Simulation summary

ZrSn4S9Te (P3m1, no. 156)
functional: r2SCAN+D3(BJ)
cell volume per atom: 23.8 Å3/atom

InHfSc2C (P4/mmm, no. 123)
functional: DFT-HSE06
cell volume per atom: 18.4 Å3/atom

cubic NbBaO3
functional: DFT-r2SCAN
cell volume per atom: 13.8 Å3/atom
measured: volume 13.18 Å³/atom (diffraction)

ordered TiMoS2.5Te1.5 (P3m1, no. 156), +2.25% strain applied along the [1-100] axis
functional: r2SCAN+D3(BJ)
cell volume per atom: 21.4 Å3/atom

TaYN2 (P63/mmc, no. 194)
functional: DFT (LDA)
cell volume per atom: 11.5 Å3/atom

Sn4STe3 (R-3m)
functional: SCAN
cell volume per atom: 29.8 Å3/atom

PtHgCl6 (C2/m, no. 12), -1.5% strain applied along the [001] axis
functional: vdW-DF
cell volume per atom: 26.8 Å3/atom

ordered BeSiP1.5Sb0.5 (C2, no. 5)
functional: MACE-MPA-0 (machine-learned potential)
cell volume per atom: 18.5 Å3/atom

HgSr2F6 (Immm, no. 71)
functional: DFT-r2SCAN
cell volume per atom: 15.5 Å3/atom

Pd3Ge2 (P-3m1)
functional: DFT-HSE06
cell volume per atom: 16.2 Å3/atom

rhombohedral BTO (R3m, no. 160), under 15 GPa
functional: PET-OMAD-S (machine-learned potential)
cell volume per atom: 11.6 Å3/atom
measured: BaTiO3 (R3m) at ambient pressure: volume 12.84 Å³/atom (diffraction)

Mn2RhGe (P4/mmm)
functional: PET-OMat-S (machine-learned potential)
cell volume per atom: 13.2 Å3/atom

CuMo3 (Cmmm, no. 65)
functional: EAM (force field)
cell volume per atom: 15.2 Å3/atom

Mn3Mo2Si (R-3m, no. 166)
functional: r2SCAN+rVV10
cell volume per atom: 12.6 Å3/atom

ordered InP0.6As0.2Sb0.2 (Cm, no. 8), biaxially strained by +2.25% in the (001) plane
functional: DFT-r2SCAN
cell volume per atom: 28.7 Å3/atom

Fe2Pt5Pd (I4/mmm, no. 139)
functional: PET-OMat-S (machine-learned potential)
remark: not the ground state
cell volume per atom: 14.8 Å3/atom

SrSiTeO6 (P-6c2, no. 188)
functional: MACE-MPA-0 (machine-learned potential)
cell volume per atom: 13.4 Å3/atom

GaHf2Sb3 (P-4m2, no. 115), under 6 GPa
functional: WC
cell volume per atom: 20.6 Å3/atom

ordered Hg0.5Zn0.5S0.5Se0.5 (P3m1, no. 156)
functional: AM05
cell volume per atom: 24.0 Å3/atom

ZrTiVN3 (Imm2)
functional: DFT-PBEsol
cell volume per atom: 9.9 Å3/atom

PtVSSe3 (Pm, no. 6)
functional: HSE06+D3(BJ)
cell volume per atom: 18.8 Å3/atom

Ag8ScZr (P4/m, no. 83)
functional: MS0
cell volume per atom: 17.5 Å3/atom

beta-cristobalite silica (I-42d, no. 122)
functional: PET-MAD-S 1.6+D3(BJ) (machine-learned potential)
cell volume per atom: 14.6 Å3/atom
measured: SiO2 (P3221): volume 12.54 Å³/atom (diffraction)

Hf3S4Se2 (Cm, no. 8)
functional: PET-OMAD-S+D3(BJ) (machine-learned potential)
cell volume per atom: 21.1 Å3/atom

InAlB2PAs3 (Cm, no. 8)
functional: DFT-r2SCAN
cell volume per atom: 18.6 Å3/atom

Ta2Co3Cu (R-3m)
functional: WC
cell volume per atom: 12.5 Å3/atom

MgCd2O3 (P-3m1)
functional: DFT-r2SCAN
cell volume per atom: 11.9 Å3/atom

Zr2InN (P63/mmc)
functional: DFT-r2SCAN
cell volume per atom: 17.5 Å3/atom

Pd3AuW2 (Pmm2, no. 25)
functional: DFT-HSE06
cell volume per atom: 15.1 Å3/atom

ordered Mg0.2Zn0.8Te (I-4m2, no. 119)
functional: vdW-DF2
cell volume per atom: 33.0 Å3/atom

ordered CaSe0.5Te0.5 (R3m, no. 160)
functional: DFT-r2SCAN
cell volume per atom: 29.7 Å3/atom

IrCoLaGe2 (I-4m2, no. 119)
functional: SevenNet-0 (machine-learned potential)
cell volume per atom: 18.5 Å3/atom